Computed values

L12-ordered Au3Cu was studied in hybrid DFT (HSE06), where its average Fermi velocity equals 10.82 10⁵ m/s.
An Au_Mg center (site 2 of 2) in clinoenstatite-type magnesium metagermanate (12.5% Au) was studied in hybrid DFT (HSE06), where its cell parameter a equals 9.779 Å, its lattice constant b equals 9.094 Å, its length of lattice vector c equals 5.220 Å, its average distance from the impurity site to the 6 nearest atoms equals 2.301 Å and its relative change in mean atomic volume equals 3.527 %.
Within mBEEF, a Sb_W center (next to 6 Te) in W2V2S5Te3 (P3m1, no. 156) (1 in 6) is found to have a density of states within about 0.4 eV of the Fermi energy of 0.370 states/eV per atom, a spin polarisation near the Fermi level of 10.50 %, a M_tot per cell of 6.079 Bohr magnetons and a highest spin magnetic moment among all atomic sites of 1.295 Bohr magnetons.
The (10-11) surface of Pt2Sn5 intermetallic (R-3m, no. 166) (11.7 Å film) was studied in DFT (r2SCAN), where its density of states within about 0.2 eV of the Fermi energy equals 0.404 states/eV per atom.
Pb substituting for In (site 2 of 3) in InGaN2 (Pm) (1 in 6) was studied in hybrid DFT (HSE06), where its calculated largest Eg near the Fermi energy equals 0.618 eV and its calculated energy gap between occupied and unoccupied states equals 0.000 eV. In the lab, In0.5Ga0.5N (alloy, wurtzite, P63mc) shows a band gap of 1.75 eV (film, 295 K, optical absorption).
An Ir_Al^0 center in Ti2Fe2IrRhAl2 (P-4m2, no. 115) (32-atom cell) was studied in DFT (r2SCAN) (remark: doubtful), where its average outward displacement of the defect's nearest neighbors equals 0.040 Å and its largest displacement of a host atom equals 0.090 Å.
Within PET-OMat-S (machine-learned potential), Sc8Ag4LiMg2Cu (Imm2, no. 44) is found to have a S-wave velocity of the polycrystalline material of 2.330 km/s and a θD from the mean sound velocity of 283.8 K.
Fe4Co3 (R-3m) was studied in v2-sregTM, where its net magnetization equals 2.30 μ_B/atom.
Within DFT (r2SCAN), ordered V8Al0.5In0.5 (C2/m, no. 12) is found to have a V/N of 13.9 Å³ per atom.
Within PBEsol+SOC, orthorhombic gadolinium fluoride(100) surface (9.8 Å film) is found to have a net magnetization of 1.74 μ_B/atom.
Within DFT-PBEsol, a Mn_Co center in Co2Pd9Au intermetallic (P4/mmm, no. 123) (1 in 8) is found to have a density of states within about 0.4 eV of the Fermi energy of 1.249 states/eV per atom, a spin polarisation near the Fermi level of -44.72 %, a M_tot per cell of 29.23 Bohr magnetons and a highest spin magnetic moment among all atomic sites of 3.851 Bohr magnetons.
Within SevenNet-l3i5 (machine-learned potential), an O_i^0 center in ordered Sn0.8Ge0.2Te (C2/m, no. 12) (30-atom cell, from the pure elements) is found to have a defect formation enthalpy ΔHf of -1.17 eV.
Within hybrid DFT (HSE06), Zr6MnSnPb intermetallic (P-6, no. 174) is found to have a formation energy from the elements of -0.13 eV atom⁻¹.
A Sb_Al^0 center (next to 3 As and 1 Sb) in Ga5Al2As4Sb3 (P1, no. 1) (42-atom cell, from the pure elements) was studied in r2SCAN+D3(BJ) (remark: doubtful: it includes the strain energy of another functional's geometry), where its defect formation enthalpy ΔHf equals 2.21 eV.
PtPdSi2 (platinum palladium silicide) (P21/m, no. 11) was studied in DFT (LDA) (remark: doubtful: it includes the strain energy of another functional's geometry), where its formation energy from the elements equals -0.66 eV atom⁻¹.
Within hybrid DFT (HSE06), EuCuGa2 intermetallic (Cmcm, no. 63) is found to have a density of states within about 0.4 eV of the Fermi energy of 0.348 states/eV per atom, a spin polarisation near the Fermi level of 1.13 % and a highest spin magnetic moment among all atomic sites of 6.971 Bohr magnetons.
Within SevenNet-l3i5 (machine-learned potential), NbMo2C3 (niobium molybdenum carbide) (P-62c, no. 190) is found to have a V/N of 10.8 Å³ per atom.
Ga3AlAs3Sb(11-20) surface (R3m, no. 160) (8.2 Å film) was studied in DFT (r2SCAN), where its electron affinity χ equals 3.98 eV.
Within DFT (r2SCAN), ZrPtSi (zirconium platinum silicide) (P63mc, no. 186) is found to have a density of states within about 0.4 eV of the Fermi energy of 0.241 states/eV per atom.
Hg substituting for Mg in MgLa2Cu4Si3 (P-4m2) (1 in 4) was studied in DFT-PBEsol, where its density of states within about 0.4 eV of the Fermi energy equals 0.438 states/eV per atom.
In2Ga2BNP4 (Cm, no. 8) was studied in PET-MAD-S 1.6 (machine-learned potential), where its bulk elastic modulus equals 90 GPa.
The (10-11) surface of Fe4Ni intermetallic (R-3m, no. 166) (8.4 Å film) was studied in r2SCAN+rVV10, where its net magnetization equals 2.45 μ_B/atom.
KNaCa2Br6 (potassium sodium calcium bromide) (R3, no. 146) was studied in HSE06+BSE, where its 589 nm refractive index with excitonic contributions included equals 1.896.
A Te_Se center (site 4 of 4) in BaGe3Se4 (Pm, no. 6) (1 in 16) was studied in B3PW91 (remark: doubtful: the cells may differ in a second way, such as a distortion that only some of them made, so their differences needn't come from the stated change), where its calculated largest Eg near the Fermi energy equals 1.528 eV and its calculated energy gap between occupied and unoccupied states equals 1.528 eV.
Within DFT-PBEsol, the (110) surface of Ag2PdCoF6 (P-1) (9.6 Å film) is found to have a surface energy γ of 0.59 J m-2.
SnPb3 intermetallic (I-42d, no. 122) was studied in PBEsol+SOC, where its density of states within about 0.4 eV of the Fermi energy equals 0.554 states/eV per atom.
Within r2SCAN+D4, Li2Ba2PSb(11-20) surface (P-6m2, no. 187) (7.0 Å film) is found to have a calculated energy gap of 0.85 eV.
A N_O center (site 3 of 3) in WTi3O8 (tungsten titanium oxide) (C2, no. 5) (1 in 24) was studied in DFT (r2SCAN), where its density of states within about 0.4 eV of the Fermi energy equals 0.399 states/eV per atom, its spin polarisation near the Fermi level equals 52.40 %, its M_tot per cell equals 3.77 Bohr magnetons and its highest spin magnetic moment among all atomic sites equals 0.347 Bohr magnetons.
SrCa3Pd4 (P4/mmm) was studied in hybrid DFT (HSE06), where its density of states within about 0.4 eV of the Fermi energy equals 0.265 states/eV per atom.
Sr2Pb4TeSe5 (C2, no. 5) was studied in hybrid DFT (HSE06), where its calculated energy gap equals 1.79 eV.
PtPdNi2Si3Ge (Pm, no. 6) was studied in MACE-MPA-0 (machine-learned potential), where its formation energy from the elements equals -0.52 eV atom⁻¹.
A Pb_In center in Hf4In2BN (P-3m1, no. 164) (1 in 8) was studied in DFT-PBEsol, where its density of states within about 0.4 eV of the Fermi energy equals 0.384 states/eV per atom.